Computed values

alpha-Fe2O3 (R-3c) by BEEF-vdW -> c33 251 GPa, c44 59.2 GPa, c66 74.1 GPa [lab value: C33 299.2 GPa (single crystal, 298 K, ultrasonic), C44 85.69 GPa (hematite, single crystal, 298 K), C66 93.5 GPa (hematite, single crystal)]
cerium hexaboride (#221) by LDA -> c33 525 GPa, c44 78.6 GPa, c66 78.6 GPa [lab value: C44 81 GPa (single crystal, 200 K, ultrasonic)]
TiBe12 (I4/mmm) by BEEF-vdW -> c33 297 GPa, c44 132 GPa, c66 114 GPa
dioptase (CuSiO₃·H₂O) by RPBE -> c33 142 GPa, c44 36.5 GPa, c66 35.3 GPa